{"formula": "MoVC", "sg": "P3m1, no. 156", "xc": "DFT-r2SCAN", "net spin moment [μB/atom]": 0.00}
{"formula": "InZn2NaTe4", "sg": "I-42m, no. 121", "xc": "HSE06+D3", "theoretical E_gap [eV]": 2.07}
{"formula": "Sn3Li4O8", "sg": "R-3m, no. 166", "xc": "DFT-r2SCAN", "net spin moment [μB/atom]": 0.00}
{"formula": "ZnFeMn2N", "sg": "P4/mmm, no. 123", "xc": "DFT-r2SCAN", "density [g/cc]": 6.88, "energy above the convex hull of competing phases [meV per atom]": 44, "crystal binding energy relative to isolated atoms [eV/atom]": 3.76, "density of states at the Fermi energy [per eV per atom]": 0.21}
{"formula": "FeO", "sg": "C2/c", "xc": "r2SCAN+U+rVV10", "maximum magnetic moment on an individual atom [Bohr magnetons]": 3.39, "magnetic polarization J [T]": 0.00, "min(E_non-FM) − EFM [meV per magnetic atom]": -52, "experimental value": "FeO (Fm-3m): ordered moment 4.03 μB (for Fe, for the composition Fe₀.₉₉O, at 8 K, by neutron diffraction, on a powder)"}
{"formula": "(001) AlReSc surface", "sg": "Cmcm, no. 63", "xc": "DFT-r2SCAN", "γ_surf [J/m^2]": 1.98}
{"formula": "K3AuSe2", "sg": "R-3c", "xc": "r2SCAN+rVV10", "formation enthalpy [eV/atom]": -1.09}
{"formula": "GeSi7", "sg": "I213", "xc": "DFT-r2SCAN", "density [g/cc]": 2.74, "energy above the convex hull of competing phases [meV per atom]": 5, "crystal binding energy relative to isolated atoms [eV/atom]": 4.57}
{"formula": "GaScO3", "sg": "P63cm, no. 185", "xc": "r2SCAN (on a learned potential's structures, which DFT didn't relax again where its forces were small, with any size correction from that potential's own relaxations)", "diffusion barrier of interstitial copper along the most favourable path [eV]": 0.515}
{"formula": "(101) ZnLa2BaS5 surface", "sg": "I4/mcm, no. 140", "xc": "DFT-r2SCAN", "γ_surf [J/m^2]": 0.70}
{"formula": "InBiTe2", "sg": "R3m, no. 160", "xc": "r2SCAN+rVV10", "net spin moment [μB/atom]": 0.00}
{"formula": "(101) perovskite cadmium hafnate surface", "xc": "DFT-r2SCAN", "γ_surf [J/m^2]": 1.38}